DFT results

| Formula | Symmetry | Case | Theory | Remark | Result | experimental value |
|---|---|---|---|---|---|---|
| omega-phase Ti | - | - | SG4 | - | average Fermi velocity 2.303 10⁵ m/s | - |
| BeZn3S4 | No. 121 | - | PET-OMat-S (machine-learned potential) | - | atomic volume 18.6 Å³/atom | - |
| MgGeSe2 | No. 164 | - | PET-OMAD-S (machine-learned potential) | - | G_VRH 31.65 GPa; Young's modulus (Voigt–Reuss–Hill average) 80.46 GPa; C11 92.55 GPa; C12 37.57 GPa; C13 39.50 GPa; C33 111.5 GPa | - |
| Hf2Ti4C3N | No. 5 | - | r2SCAN | - | mean bond length at the N site for 6-fold coordination 2.161 angstrom; mean bond length at the C site for 6-fold coordination 2.170 angstrom | - |
| chalcopyrite CuBS2 | - | (100) biaxial strain, ε = +0.75% | r²SCAN-L | - | ΔE vs. the undeformed cell 0.749 meV per atom; average in-plane stress (tensile positive) 1.319 GPa | - |
| zinc-blende ZnSe | No. 216 | - | evGW0@PBEsol | - | calculated lowest direct bandgap 2.524 eV | band gap 2.82 eV (zincblende, 0 K) |
| VPd2Au | No. 123 | - | PET-OMAD-S (machine-learned potential) | - | G_VRH 64.87 GPa; Young's modulus (Voigt–Reuss–Hill average) 174.9 GPa; C11 310.5 GPa; C12 110.3 GPa; C13 157.1 GPa; C33 259.6 GPa | - |
| TiTaCu4 | No. 71 | - | r²SCAN+D3(BJ)-ATM | - | atomic volume 13.0 Å³/atom | - |
| ordered Si0.5Sn0.5 | No. 187 | (0001) biaxial strain, ε = +0.8% | r2SCAN | - | ΔE vs. the undeformed cell 1.677 meV per atom; average in-plane stress (tensile positive) 1.230 GPa | - |
| Ca2Pb3O8 | No. 12 | - | PBEsol | - | atomic volume 15.2 Å³/atom | - |
| As5P3 | No. 156 | +2% [11-20] uniaxial strain | rVV10 | without LO-TO splitting | highest Γ-point phonon frequency 369 1/cm | - |
| wurtzite CdSe | No. 186 | (10-10) biaxial strain, ε = +1% | Stillinger-Weber (force field) | - | ΔE vs. the undeformed cell 1.837 meV per atom; average in-plane stress (tensile positive) 1.058 GPa | - |
| AlGa2PSb2 | I-4m2 | - | LDA | - | lowest Γ-point phonon frequency excluding acoustic modes (imaginary reported as negative) 59.82 1/cm | - |
| CsLi2P | No. 166 | - | PBEsol+D3(BJ) | - | direction-averaged hole mass mh (harmonic mean) 0.426 m_e; G_VRH 18.69 GPa; Young's modulus (Voigt–Reuss–Hill average) 45.02 GPa; C11 79.01 GPa; C12 11.07 GPa | - |
| Ba2CoZnN | P4/mmm | - | MS0 | - | atomic volume 23.5 Å³/atom | - |
| SrMg2Se3 | No. 71 | - | SG4 | - | direction-averaged hole mass mh (harmonic mean) 0.336 m_e; G_VRH 28.91 GPa; Young's modulus (Voigt–Reuss–Hill average) 73.95 GPa; Poisson's ratio (Hill) 0.279; speed of sound (longitudinal, polycrystalline) 4.626 km s⁻¹ | - |
| Al4AsBi3 | No. 25 | - | MACE-MPA-0 (machine-learned potential) | - | lowest Γ-point phonon frequency excluding acoustic modes (imaginary reported as negative) 44.09 1/cm | - |
| BaSrMo2O8 | No. 6 | - | PBEsol | - | G_VRH 16.42 GPa; Young's modulus (Voigt–Reuss–Hill average) 43.85 GPa; maximum zone-centre phonon frequency ω_max of the modelled cell 910.7 1/cm; ΔH_mix relative to BaMoO4 (P21/m) and SrMoO4 (P21/m) 10.09 meV per atom; Poisson's ratio (Hill) 0.336; speed of sound (longitudinal, polycrystalline) 3.755 km s⁻¹ | - |
| Ti6PdAs2 | No. 189 | - | PET-OMat-S (machine-learned potential) | - | G_VRH 56.86 GPa; Young's modulus (Voigt–Reuss–Hill average) 149.3 GPa; C11 211.4 GPa; C12 101.4 GPa; C13 102.0 GPa; C33 170.9 GPa | - |
| Cs2SrMg2S4 | No. 12 | - | PET-OMAD-S (machine-learned potential) | - | E_form -1.55 eV per atom | - |
| Rb2CsNbSe4 | I-42m | - | AM05 | - | electron effective mass m* 1.06 m_e | - |
| Al4Ge | I4/m | - | r2SCAN | - | DOS within ~0.2 eV of EF 0.374 states/eV per atom | - |
| MnHfBr6 | No. 148 | - | PBEsol | - | direction-averaged hole mass mh (harmonic mean) 2.518 m_e; maximum zone-centre phonon frequency ω_max of the modelled cell 221.6 1/cm; max. atomic spin moment ms 4.411 Bohr magnetons | - |
| HfZrPtSe6 | Cm | - | r²SCAN+rVV10 | - | atomic volume 24.1 Å³/atom | - |
| CaMgTl2BrCl5 | No. 1 | external pressure of 2 GPa | LDA | - | atomic volume 24.3 Å³/atom | - |
| SrCuSn2Si | No. 107 | - | PET-OMat-S (machine-learned potential) | - | atomic volume 23.6 Å³/atom | - |
| AuTlBr4 | No. 12 | - | SCAN | - | electron effective mass m* 0.65 m_e | - |
| MgV2O6 | No. 12 | external pressure of 8 GPa | PET-MAD-S 1.6 (machine-learned potential) | - | atomic volume 10.3 Å³/atom | MgV2O6 (C2/m) at ambient pressure: volume 11.28 Å³/atom (diffraction) |
| Mg2ZrO4 | No. 74 | - | PBEsol | - | bulk modulus K 140 GPa | - |
| Pt3IrSi2 | No. 8 | - | PET-OMat-S (machine-learned potential) | - | G_VRH 78.99 GPa; Young's modulus (Voigt–Reuss–Hill average) 211.5 GPa; Poisson's ratio (Hill) 0.339; speed of sound (longitudinal, polycrystalline) 4.661 km s⁻¹; aggregate shear-wave velocity VS 2.300 km s⁻¹; Debye temperature ΘD from the average sound velocity 308.7 K | - |
| TiVAl2 | No. 123 | - | PBEsol | - | E_form -0.30 eV per atom | - |
| Li2InGaSe4 | No. 82 | +3% [001] uniaxial strain | r²SCAN+D3(BJ) | without LO-TO splitting | highest Γ-point phonon frequency 374 1/cm | - |